Q: What does HSE give for MnPd$_5$Sb in P4/mmm, #123?
A: The average DOS within approximately ±0.2 eV of the Fermi level is 0.233 states/eV per atom, the near-E$_F$ spin polarization is 20.24 % and the maximum atom-resolved spin moment is 4.468 μ_B.

Q: What does LAK give for AlMoN$_2$ in P$\bar{3}$m1, #164?
A: The average DOS within approximately ±0.2 eV of the Fermi level is 0.280 states/eV per atom and the average v$_F$ is 6.360 10⁵ m/s.

Task: estimate the GGA-PBEsol result for Li4Co7O16 in P21.
Answer: Θ$_D$ (elastic) 526.9 K

Q: What does r²SCAN give for BaHfN$_2$ in P4/nmm, #129?
A: The enthalpy of formation is -1.65 eV atom⁻¹.

Q: What does EAM (force field) give for CoAgCu$_2$Al$_6$ in P3m1, #156?
A: The single-crystal elastic constant C11 is 84.42 GPa, the single-crystal elastic constant C12 is 95.89 GPa, the single-crystal elastic constant C13 is 64.60 GPa, the single-crystal elastic constant C33 is 124.0 GPa and the single-crystal elastic constant C44 is 10.92 GPa.

Task: estimate the PET-OMat-S+D3(BJ) (machine-learned potential) result for Al$_2$InGaSe$_2$S$_2$ in Cm, #8 (Cm ordering, 0% unlike pairs) (remark: doubtful: it relaxed to a cell whose proportions differ from the given one's by over 8%).
Answer: cell volume per atom 23.6 Å³/atom

Q: What does PBEsol+DMFT give for Co$_4$Ni$_3$Pd in P2/m, #10?
A: The theoretical band gap E$_g$ is 0.00 eV.

Q: What does r²SCAN give for MgY$_2$Ni$_4$Sn$_3$ in P$\bar{4}$m2, #115 (fixed MgY$_2$Ni$_4$Ge$_3$ cell)?
A: The average DOS within approximately ±0.2 eV of the Fermi level is 0.547 states/eV per atom.

Task: estimate the r²SCAN result for HfZrN$_2$O in I4mm, #107 (fixed HfTiN$_2$O cell).
Answer: theoretical band gap E$_g$ 2.06 eV

Q: What does GGA-PBEsol give for MoPt$_2$Co in Cmcm, #63?
A: The cell volume per atom is 13.8 Å³/atom.

Task: estimate the SCAN result for BaSrCaFeO6 in F-43m.
Answer: average DOS within approximately ±0.2 eV of the Fermi level 0.364 states/eV per atom, near-E$_F$ spin polarization -99.95 % and maximum atom-resolved spin moment 2.321 μ_B

Task: estimate the r²SCAN result for CoFe in P$\bar{3}$m1, #164 (remark: not the ground state).
Answer: cell volume per atom 11.4 Å³/atom
In experiments on CoFe (Pm-3m), the volume is 11.66 Å³/atom (diffraction).

Task: estimate the DFT-LDA result for MnSe2 in P-3m1 (spins 120° spiral).
Answer: net magnetic moment μ 0.00 μB per atom
In the lab, MnSe2 (P-3m1) shows a saturation moment per atom of 1.3 μB (monolayer, film, approximate, MBE-grown on GaSe-seeded GaAs).

Task: estimate the PET-OMAD-S (machine-learned potential) result for Cu$_2$InGa$_4$ in C2/m, #12.
Answer: cell volume per atom 16.9 Å³/atom

Q: What does HSE give for RbPrSe$_2$ in R$\bar{3}$m, #166 ((10$\bar{1}$0)-plane biaxial strain: +1.6%)?
A: The net magnetic moment μ is 0.50 μB per atom.

Task: estimate the PET-OMat-S (machine-learned potential) result for SrCoGaO$_6$ in P312, #149.
Answer: cell volume per atom 13.3 Å³/atom

Q: What does r2SCAN+D3(BJ) give for C$_4$H$_5$N$_3$O$_2$ in P1, #1 (6 GPa)?
A: The a-axis length is 3.395 Å, the unit-cell parameter b is 5.328 Å, the ρ$_{calc}$ is 1.990 g cm⁻³, the mean NN distance is 1.167 Å, the minimum distance from H to its nearest neighbors is 1.074 Å and the first-shell H bond distance (max.) is 1.083 Å.
Experimentally, C4H5N3O2 (P1) has a = 3.898, b = 5.723, c = 6.267 Å (single crystal, 104.8 K, single-crystal X-ray diffraction, on the paper's own axes).

Q: What does r²SCAN give for YBi in Pm$\bar{3}$m, #221?
A: The theoretical band gap E$_g$ is 0.00 eV.
Experiment gives YBi (Fm-3m) a band gap of 0 eV (metallic, no gap).

Q: What does SevenNet-l3i5 (machine-learned potential) give for NaLiSnTeO$_6$ in R3, #146?
A: The K$_0$ is 44 GPa.

Q: What does r²SCAN give for Ru4Ir5 in I4/mmm?
A: The enthalpy of formation is -0.03 eV atom⁻¹.

Task: estimate the HSE result for Ag$_2$SiTe$_3$ in Imm2, #44 (remark: without LO-TO splitting).
Answer: highest phonon wavenumber at q = 0 (without LO–TO splitting) 382 cm-1

Q: What does HISS give for C$_8$H$_8$N$_2$O$_2$ in C2/c, #15 (remark: doubtful)?
A: The hole conductivity effective mass (directional harmonic mean) is 4.904 m₀.

Task: estimate the TM result for Cd5SSeTe3 in R3m (R3m configuration, 21% heteroatomic pairs) (remark: doubtful: it includes the strain energy of another functional's geometry).
Answer: ΔE relative to the R3m ordered structure (14% unlike pairs) 0.603 meV per atom

Q: What does PBEsol+D3(BJ) give for C$_2$H$_6$Zn in P2$_1$/c, #14 (3 GPa)?
A: The theoretical band gap E$_g$ is 3.76 eV.